Simulation summary

wurtzite-stannite Li2CdGeS4, on the r2SCAN structure by DD-r2SCANH with spin-orbit coupling => calculated minimum vertical gap between the valence and conduction bands 4.21 eV; vs experiment: band gap = 3.1 eV (powder, diffuse reflectance)
SmBiW2O9 in #62 by RPBE => ΔH_f -2.18 eV/atom